TlTaS3 (Pnma): calculated and measured properties

### Band gap
| source | value | notes |
|---|---|---|
| DFT (PBEsol) | 0.23 eV | calculated |
| HLE17, on the r²SCAN structure | 0.78 eV | calculated |
| B3LYP | 1.99 eV | calculated |
| PBEsol with ACBN0's U's, on the r²SCAN structure | 0.65 eV | calculated |
| r²SCANh | 1.22 eV | calculated |
| DFT (PBE) | 0.63 eV | calculated |
| B3LYP, on the r²SCAN structure | 1.56 eV | calculated |
| HSEsol | 0.89 eV | calculated |
| PBE0@PBE | 1.88 eV | calculated |
| PBE0 | 1.89 eV | calculated |
| G0W0 with spin-orbit coupling | 1.13 eV | calculated |
| hybrid DFT (HSE06) | 1.10 eV | calculated |
| OFR2 | 0.47 eV | calculated |
| DFT (r2SCAN) | 0.72 eV | calculated |
| expt. | 0.78 eV | chain structure of edge-sharing double octahedra, powder, optical measurement |

### Volume
| source | value | notes |
|---|---|---|
| r²SCAN+D4 | 23.28 Å³/atom | calculated |
| HSEsol | 22.7 Å³/atom | calculated |
| r²SCAN0 | 23.75 Å³/atom | calculated |
| DFT (PBEsol) | 22.31 Å³/atom | calculated |
| r²SCAN+rVV10 | 22.99 Å³/atom | calculated |
| B3LYP | 26.27 Å³/atom | calculated |
| DFT (r2SCAN) | 23.76 Å³/atom | calculated |
| LAK | 25.23 Å³/atom | calculated |
| r²SCAN+D3 | 23.01 Å³/atom | calculated |
| AM05 | 23.16 Å³/atom | calculated |
| optB88-vdW | 23.59 Å³/atom | calculated |
| hybrid DFT (HSE06) | 24.15 Å³/atom | calculated |
| DFT (PBE) | 24.5 Å³/atom | calculated |
| DFT-LDA | 21.38 Å³/atom | calculated |
| expt. | 22.97 Å³/atom | diffraction |